First-principles data

- tetragonal Ir2MgAl intermetallic [P4/mmm]: LDA density of states within about 0.4 eV of the Fermi level 0.384 states/eV per atom
- monoclinic strontium magnesium aluminum nitride (SrMg2Al2N4) [Cm]: HSE06 median energy of the optical transitions 8.738 eV
- tetragonal Al2GeS(110) surface [I-42d], film 7.9 angstroms in thickness: r2SCAN ionization potential 5.1 eV
- monoclinic Rb2Cd2OSe2(010) surface [C2/m], film 6.4 angstroms in thickness: HISS electron affinity 2.5 eV
- orthorhombic RbO4Br(100) surface [Pnma], film 9.4 angstroms in thickness: PBEsol+D3(BJ) electron affinity 3.4 eV
- 3R-molybdenum(IV) sulfide, As atom occupying a Mo lattice site (AsMo), 1 in every 16 substituted: PET-OMat-S+D3(BJ) (machine-learned potential) substitution energy 5.0 eV
- monoclinic Ga2AlAsSb2 [Pm]: OFR2 calculated gap between filled and empty levels 0.148 eV
- tetragonal LaNb2Al4 intermetallic [I4/mmm], (100) slab, film 14.0 angstroms in thickness: r2SCAN mean distance to the nearest neighbour 2.756 Å, distance between the film's outermost nuclei 13.11 Å, shortest distance between two atoms 2.653 Å
- orthorhombic rubidium cobalt selenide (Rb2CoSe2) [Ibam], Fe atom occupying a Co lattice site (FeCo), 1 in every 6 substituted: PBE0 (remark: not the ground state) calculated widest gap near the Fermi level 3.131 eV, calculated gap between filled and empty levels 3.131 eV, net spin moment of the cell 19 μB, largest spin moment on one atom 3.630 μB
- α-uranyl oxide(10-10) surface [P-3m1], film 19.5 angstroms in thickness: N12-SX (remark: doubtful: the step to a band edge, which was taken from another method's bands, may not hold here) calculated band gap 3.6 eV [experimental value: UO3 (P-3m1): band gap 2.26 eV (film, UV-vis spectroscopy)]
- cubic Ni6BSn2(111) surface [Fm-3m], film 13.0 angstroms in thickness: PBEsol calculated band gap 0.0 eV
- Mg2Zr6Co3Ru5 [Pm]: PBEsol density of states within about 0.4 eV of the Fermi level 0.406 states/eV per atom, energy of mixing from MgZr3Ru4 and MgZr3Co4 in the R-3m structure -12.33 meV/atom
- rhombohedral lithium calcium lead chloride (Li2CaPbCl6) [R3], neutral Ca-on-Li antisite (CaLi) (site 2 of 2), supercell size: 30 atoms: r2SCAN net spin moment of the cell 1 μB, largest spin moment on one atom 0.349 μB
- rhombohedral Sc2O3 (scandium(III) oxide) [R-3c]: PBEsol elastic constant C44 88.46 GPa, Poisson's ratio (Hill average) 0.303, longitudinal speed of sound in a polycrystal 8.687 km/s, transverse speed of sound in a polycrystal 4.621 km/s, elastic Debye temperature 680.8 K [experimental value: Sc2O3 (Ia-3): Poisson's ratio 0.288 (polycrystal, 99.8% dense, ultrasonic pulse-echo), longitudinal speed of sound 8.8 km/s (at room temperature, by ultrasonic pulse-echo, on a polycrystal), transverse speed of sound 4.801 km/s (polycrystal, 99.8% dense, ultrasonic pulse-echo)]
- cubic hafnium pyrovanadate [Pa-3], Sb atom occupying a Hf lattice site (Sb(Hf)), 1 in every 4 substituted: r2SCAN lattice constant a 8.827 Å, mean distance from the doped site to its 6 nearest neighbours 1.991 Å, change in volume per atom -1.539 %
- tetragonal CsK2AsO4(100) surface [I-42m], film 15.9 angstroms in thickness: HSE03 (remark: doubtful: it includes the strain energy of another functional's geometry) surface energy 0.3 J/m2